{"compound": "CdAs2", "space_group": "I4122", "system": "-1% biaxial strain in the (001) plane", "method": "PET-OMAD-S (machine-learned potential)", "atomic volume [Å³ per atom]": 25}
{"compound": "AuCu3-type ScIn3", "method": "DFT-PBE", "atomic volume [Å³ per atom]": 23, "experimental value": "volume 22.18 Å³/atom (diffraction)"}
{"compound": "wurtzite SiGe", "system": "at 4 gigapascals", "method": "PET-OMat-S (machine-learned potential)", "atomic volume [Å³ per atom]": 21}
{"compound": "cubic In2CO", "space_group": "Fd-3m, #227", "method": "MACE-MPA-0 (machine-learned potential)", "atomic volume [Å³ per atom]": 14}
{"compound": "orthorhombic Ga3AlSb2As2", "space_group": "Pmm2, #25", "system": "biaxially strained by +3% in the (100) plane", "method": "DFT-PBEsol", "atomic volume [Å³ per atom]": 27}
{"compound": "rhombohedral PtFe", "space_group": "R-3m, #166", "system": "biaxially strained by -3% in the (0001) plane", "method": "MEAM (force field)", "remark": "not the ground state", "atomic volume [Å³ per atom]": 13, "experimental value": "unstrained PtFe (P4/mmm): volume 13.70 Å³/atom (diffraction)"}
{"compound": "monoclinic Au3CuBi4", "space_group": "P2/m, #10", "method": "DFT-PBEsol", "atomic volume [Å³ per atom]": 24}
{"compound": "trigonal Cd2SSe", "space_group": "P3m1, #156", "method": "Stillinger-Weber (force field)", "atomic volume [Å³ per atom]": 26}
{"compound": "WCo5", "space_group": "Pmmm", "method": "MACE-MPA-0 (machine-learned potential)", "atomic volume [Å³ per atom]": 12}
{"compound": "rhombohedral Nb2Ru3", "space_group": "R-3m, #166", "method": "RPBE", "atomic volume [Å³ per atom]": 16}
{"compound": "BaFCl", "space_group": "F-43m", "system": "at 4 GPa", "method": "DFT-PBE", "atomic volume [Å³ per atom]": 25, "experimental value": "BaFCl (P4/nmm) at ambient pressure: volume 23.25 Å³/atom (diffraction)"}
{"compound": "cubic TiGa3N4", "space_group": "Pm-3m, #221", "method": "DFT-PBE", "atomic volume [Å³ per atom]": 10}
{"compound": "trigonal W3Mo5N8", "space_group": "P3m1, #156", "system": "+0.8% [0001] uniaxial strain", "method": "PET-OMat-S (machine-learned potential)", "atomic volume [Å³ per atom]": 10}
{"compound": "tetragonal K3NbO8", "space_group": "I-42m, #121", "method": "DFT-PBEsol", "atomic volume [Å³ per atom]": 15}
{"compound": "monoclinic Al2SiO5", "space_group": "C2/c, #15", "method": "DFT-PBE", "atomic volume [Å³ per atom]": 9, "experimental value": "Al2SiO5 (P-1): volume 9.19 Å³/atom (diffraction)"}
{"compound": "orthorhombic NbTi2SnO8", "space_group": "Imm2, #44", "method": "DFT-PBE", "atomic volume [Å³ per atom]": 12}